According to GGA-PBEsol, D022 niobium trialuminide (No. 139) has a lattice constant a of 3.823 Å and a lattice constant c of 8.569 Å. In experiments on NbAl3 (I4/mmm), a = 3.845, c = 8.601 Å (diffraction).
According to RPA, CaMg₂ (No. 194) (on the r2SCAN structure) has an energy of formation of -0.11 eV/atom. When CaMg2 (P63/mmc) is measured, the formation enthalpy is -39.42 kJ/mol (acid solution calorimetry).
According to RPBE, alpha-diniobium carbide (No. 62) has an energy of formation of -0.50 eV/atom. Experiment gives Nb2C (phase not stated) a formation enthalpy of -0.65641 eV/atom (298 K).
At the G₀W₀@HSE06 level, Na₂ZnSn₂S₆ (No. 43) (on the r2SCAN+rVV10 structure) shows a computed least direct gap of 3.65 eV. When Na2ZnSn2S6 (Fdd2) is measured, the band gap is 2.71 eV (orthorhombic).
At the B3LYP level, rock-salt lithium iodide shows a bulk modulus of 18 GPa. As measured, it has a bulk modulus of 16.8 GPa (isothermal, static compression).
According to HSEsol, half-Heusler TiCoSb (F-43m) has an isotropic shear modulus of 92.2 GPa, an isotropic Young's modulus of 235 GPa, an isotropic Poisson's ratio of 0.276, an elastic constant C11 of 324 GPa, an elastic constant C12 of 100 GPa and an elastic constant C13 of 100 GPa. As measured, TiCoSb (F-43m) has a Young's modulus of 196 GPa (half-Heusler, polycrystal, PEM).
At the rev-vdW-DF2 level, rock-salt ytterbium monoselenide shows a volume of 24.3 Å³/atom. In the lab, YbSe (Fm-3m) shows a volume of 26.09 Å³/atom (diffraction).
At the r²SCAN+D3 level, rubidium chlorate (No. 160) shows a highest phonon at Γ with LO-TO splitting of 1024 cm⁻¹.